Simulation summary

DFT-r2SCAN predicts that V2H (C222) (-0.8% biaxial strain in the (100) plane) has a longest distance from V to its first shell of neighbours of 1.769 Å and a strain normal to the (100) plane of 0.789 %.

r2SCAN+rVV10 predicts that rhombohedral Sb4SeTe5 (#166) (remark: doubtful: so small a gap may close between the k-points) has a theoretical band gap of 0.06 eV.

EAM (force field) predicts that hexagonal CuTi (#187) (P = 1.5 GPa) (remark: doubtful: it relaxed to a cell whose proportions differ from the given one's by over 8%) has a volume of 14.8 Å³/atom. Experiment gives CuTi (P4/mmm) at ambient pressure a volume of 14.08 Å³/atom (diffraction).

DFT-PBE gives rhombohedral AlO6Sc2Ti (#155) a hole mass (harmonic mean over directions) of 3.967 m_e and a largest spin moment on one atom of 0.732 μB.

DFT-PBEsol gives orthorhombic MgSiN2 (Pna21) a static dielectric constant of 8.8. Experiment gives it a static permittivity of 10 (powder).

rVV10 predicts that trigonal S2Se6WZr3 (#156) (remark: doubtful) has a density of states within about 0.4 eV of the Fermi level of 0.243 states/eV per atom.

optB88-vdW predicts that monoclinic Cl4Ti (#13) (using the HfCl4 cell parameters) has a hole mass (harmonic mean over directions) of 2.564 m_e.

GW (G₀W₀@PBEsol) predicts that tetragonal O6SnSr2Ti (#99) (under biaxial strain of +2.25% in the (001) plane) has a theoretical band gap of 4.88 eV.

RPBE gives SrNbBiS6 (P312) (remark: doubtful: it includes the strain energy of another functional's geometry) a formation energy of -0.56 eV/atom.

DFT-PBEsol gives InBPSb (R3m) (at 6 GPa) a lattice constant a of 3.808 Å, a lattice constant c of 19.24 Å, a density of 5.739 g/cm³, a mean distance to the nearest neighbour of 2.149 Å, a shortest distance from In to its first shell of neighbours of 2.438 Å and a longest distance from In to its first shell of neighbours of 2.727 Å.

DFT-r2SCAN predicts that trigonal Cd2HgSeTe2 (#156) (under biaxial strain of +1.5% in the (0001) plane) has a lattice constant a of 4.630 Å, a lattice constant c of 10.96 Å, a density of 6.200 g/cm³, a mean distance to the nearest neighbour of 2.764 Å, a shortest distance from Te to its first shell of neighbours of 2.833 Å and a longest distance from Te to its first shell of neighbours of 2.847 Å.

PET-OMat-S+D3(BJ) (machine-learned potential) predicts that rhombohedral Sb2SeTe2 (#160) (uniaxial strain ε = +2% along [11-20]) has a volume of 30.1 Å³/atom. Experiment gives unstrained Sb2SeTe2 (R-3m) a volume of 30.32 Å³/atom (302 K, diffraction).

DFT-PBEsol gives Li2BiNbO6 (R3) a theoretical smallest direct gap of 1.677 eV.

SevenNet-0 (machine-learned potential) gives tetragonal MgAlCH (#123) (remark: doubtful: it relaxed to a cell whose proportions differ from the given one's by over 8%; without LO-TO splitting) a highest zone-center phonon of 1109 cm-1.

DFT-r2SCAN predicts that tetragonal CoMnNi3Pd3 (#115) has a density of states within about 0.2 eV of the Fermi level of 0.566 states/eV per atom, a spin polarisation near the Fermi level of -50.72 % and a largest spin moment on one atom of 3.826 μB.

DFT-PBE gives tetragonal NbTa (#129) (P4/nmm-type order, 25% pairs of dissimilar atoms) a lattice constant a of 3.313 Å, a lattice constant c of 13.26 Å, a density of 12.50 g/cm³ and a mean distance to the nearest neighbour of 2.866 Å.

PET-OMat-S (machine-learned potential) predicts that Ga6AlP3As4 (R3m) has a formation energy of -0.38 eV/atom.

MACE-MPA-0 (machine-learned potential) gives rhombohedral Al3O6Ti (#146) a bulk modulus of 215 GPa.

PBE+D3(BJ) predicts that monoclinic As2Ga3P (#8) (uniaxial strain ε = +1.2% along [001]) has a theoretical band gap of 0.71 eV.

DFT-PBE predicts that tetragonal S4SnTi (#115) has a formation energy of -0.56 eV/atom.

RPBE+SOC predicts that a sheet of WNbSSe3 (remark: doubtful) has a work function of 5.24 eV.

r2SCAN+SOC predicts that Li2AuBi (F-43m) has a density of states within about 0.2 eV of the Fermi level of 0.076 states/eV per atom.

DFT-PBE predicts that Sc5V2C7 (Cmmm) has a volume of 12.3 Å³/atom.

DFT-PBEsol predicts that LaRu2Ge2 (I4/mmm) (+1% biaxial strain in the (110) plane) has a lattice constant a of 4.278 Å, a lattice constant c of 10.15 Å, a density of 8.691 g/cm³, a mean distance to the nearest neighbour of 2.608 Å, a shortest distance from La to its first shell of neighbours of 3.301 Å and a longest distance from La to its first shell of neighbours of 3.701 Å. Experimentally, unstrained LaRu2Ge2 (I4/mmm) has a = 4.314, c = 10.129 Å (polycrystal, X-ray diffraction).